Computed values

UBC (Cmcm, #63)
functional: HSE06 hybrid DFT
computed energy band gap: 0.00 eV

Zn4TeSe3 (R-3m, #166)
functional: HSE06+D3
computed energy band gap: 2.15 eV

ZrSn2S4Se2 (C2/m, #12), nanosheet, thickness of 2 layers
functional: HSE06+D3
computed energy band gap: 1.41 eV

Ti4AuC2Sb (P-6m2, #187)
functional: r2SCAN+SOC
computed energy band gap: 0.00 eV

Mg4In3Ga2, (110)-oriented film, roughly 8 angstroms thick, using the ordered phase's crystallographic axes, outermost indium atoms replaced by mercury
functional: r2SCAN meta-GGA
computed energy band gap: 0.00 eV

CoGe (Pnma, #62), (0 0 1) slab, 9.1 Å slab
functional: HSE06 hybrid DFT
computed energy band gap: 0.00 eV
experimental value: bulk CoGe (P213): band gap = 0 eV (metallic, no gap)

Y5GeTe4 (I4/m, #87)
functional: DFT-LDA
computed energy band gap: 0.00 eV

Mg6La2Ge3 (P-62m)
functional: HSE06 hybrid DFT
computed energy band gap: 0.00 eV